- AlPO4 (aluminum orthophosphate) (P21, monoclinic): r²SCAN V/N 15.4 Å³ per atom [expt.: AlPO4 (P3221): volume = 12.88 Å³/atom (298 K, diffraction)]
- ordered GaP0.4As0.4Sb0.2 (R3m, rhombohedral): GAM V/N 24.4 Å³ per atom
- Al3AsP2 (I-4m2, tetragonal), (001) in-plane biaxial strain of +1%: SCAN V/N 21.4 Å³ per atom
- Nb4Rh4SbSn3 (P-43m, cubic): r2SCAN+SOC V/N 19.6 Å³ per atom
- Cu3Al5 (Amm2): BEEF-vdW V/N 14.6 Å³ per atom
- SeZr (P4/nmm, tetragonal): rVV10 V/N 21.4 Å³ per atom
- Sc3SnO (Pm-3m): GGA-PBEsol V/N 17.0 Å³ per atom
- CdLi2SSe2SiTe (Cm, monoclinic), (001) in-plane biaxial strain of +1.6%: GGA-PBEsol V/N 24.1 Å³ per atom
- BeCdZn2S4 (I-42m): B3LYP+SOC V/N 20.2 Å³ per atom
- ScMg2 (Cmcm): HSE06 V/N 23.1 Å³ per atom
- orthorhombic tridymite (SiO2) (C2221), -1% biaxial strain in the (100) plane: non-SCC DFTB (tight binding) V/N 13.6 Å³ per atom [expt.: unstrained SiO2 (C2221): volume = 15.08 Å³/atom (diffraction)]
- Ca2Si (Fm-3m): HISS V/N 30.8 Å³ per atom
- In2S8Zn5 (I-4m2, tetragonal): PET-OMat-S (machine-learned potential) V/N 22.3 Å³ per atom
- NiSiTa (F-43m, cubic), (001) in-plane biaxial strain of -1%: HSE06 V/N 14.7 Å³ per atom
- LaN4Sr (C2, monoclinic): PET-OMAD-S (machine-learned potential) V/N 14.9 Å³ per atom
- Nb2CdCl6 (C2/m): rVV10 V/N 22.6 Å³ per atom